Simulation summary

| Formula | Symmetry | Case | Method | Remark | Result | experiment |
|---|---|---|---|---|---|---|
| MnFePtCo | Pmmm | +1% biaxial strain in the (100) plane | GGA-PBEsol | - | lattice constant a 3.690 Å; lattice constant b 3.697 Å; lattice constant c 7.118 Å; density 12.48 g/cm³; mean distance to the nearest neighbour 2.563 Å; shortest distance from Mn to its first shell of neighbours 2.563 Å | - |
| Ti₂SSe₃ | - | free-standing 2D crystal, +1.5% uniaxial strain in its plane, at right angles to a shortest lattice vector, other dimensions held | GFN1-xTB (tight binding) | - | calculated band gap 0.00 eV | - |
| Al4TeSe2S | R3m | - | PET-OMat-S+D3(BJ) (machine-learned potential) | - | lowest optical phonon at the zone centre (negative if imaginary) 22.31 cm⁻¹ | - |
| TiHfO₄ | No. 47 | +6.75% shear strain between [100] and [001] | HSE | - | calculated smallest direct gap 3.357 eV | - |
| willemite-II Si₃N₄ | No. 220 | - | GGA-PBE | - | lowest optical phonon at the zone centre (negative if imaginary) 276.4 cm⁻¹; mean electronic relative permittivity 4.696 | Si3N4 (amorphous): electronic permittivity = 4.2 |
| Mo₄W₂TaTi | No. 123 | - | EAM (force field) | - | volume 16.2 Å³/atom | - |
| SnAg₂Au₃ | No. 12 | +1.2% biaxial strain in the (001) plane | DFT-LDA | - | density of states within about 0.2 eV of the Fermi level 0.247 states/eV per atom; mean in-plane stress, positive in tension 2.542 GPa | - |
| SnSSe | No. 164 | +0.5% biaxial strain in the (0001) plane | PET-MAD-S 1.6+D3(BJ) (machine-learned potential) | - | lowest optical phonon at the zone centre (negative if imaginary) 26.89 cm⁻¹ | - |
| L12 Pt₃Ni | No. 221 | -3.6% biaxial strain in the (110) plane | SCAN | - | volume 13.7 Å³/atom | - |
| SnC₇ | No. 215 | - | GFN1-xTB (tight binding) | - | volume 7.5 Å³/atom | - |
| SnO2 | - | sheet, +2% uniaxial strain in its plane, at right angles to a shortest lattice vector, other dimensions held | HSE | - | ionization energy 9.52 eV | - |
| ZnO | F-43m | -1.5% biaxial strain in the (111) plane | r²SCAN | doubtful; without LO-TO splitting | highest zone-center phonon frequency 414 cm-1 | ZnO (P63mc): highest zone-centre phonon = 552 cm⁻¹ (the silent B1 mode, at 10 K, by inelastic neutron scattering, on a single crystal) |
| CsYO2 | P63/mmc | at 4.5 GPa | SevenNet-l3i5 (machine-learned potential) | - | volume 18.0 Å³/atom | - |
| ZnCdK₂As₂ | No. 187 | - | DFT-LDA | - | lowest optical phonon at the zone centre (negative if imaginary) 13.22 cm⁻¹ | - |
| CuGaRbN₂ | No. 115 | - | GGA-PBE | - | density of states within about 0.2 eV of the Fermi level 0.780 states/eV per atom | - |
| AlAgCl₄ | No. 112 | - | GGA-PBE | - | bulk modulus 8 GPa | - |
| Sn₂Ge₃Si₃ | No. 8 | - | GFN1-xTB (tight binding) | - | volume 25.1 Å³/atom | - |
| Ge₂BiInTe₅ | No. 160 | at 3 GPa | rev-vdW-DF2 | - | volume 28.5 Å³/atom | - |
| WN₂ | No. 187 | +2% uniaxial strain along [1-100], other dimensions held | r²SCAN | - | lowest optical phonon at the zone centre (negative if imaginary) 547.0 cm⁻¹; mean electronic relative permittivity 13.46; long-wavelength refractive index (mean over directions) 3.668 | - |
| MgZnSi2O6 | C2/c | +0.75% shear strain between [100] and [010] | r²SCAN | - | mean electron effective mass 0.47 m_e | - |
| HgZnSSe | P3m1 | +1.6% biaxial strain in the (0001) plane, other dimensions held | HSE | - | calculated smallest direct gap 0.783 eV | - |
| EuGaAl3 | I-4m2 | - | GGA-PBEsol | - | largest spin moment on one atom 6.543 μB | - |
| Ni₅Lu | No. 191 | -1% uniaxial strain along [1-100] | GGA-PBEsol | - | density of states within about 0.2 eV of the Fermi level 1.044 states/eV per atom; spin polarisation near the Fermi level -34.25 %; largest spin moment on one atom 0.376 μB | - |
| Ni₃Co₂Si₁₀ | No. 71 | +2% biaxial strain in the (001) plane, other dimensions held | PET-OMat-S (machine-learned potential) | - | energy relative to the unstrained cell 10.09 meV/atom; mean in-plane stress, positive in tension 6.063 GPa | - |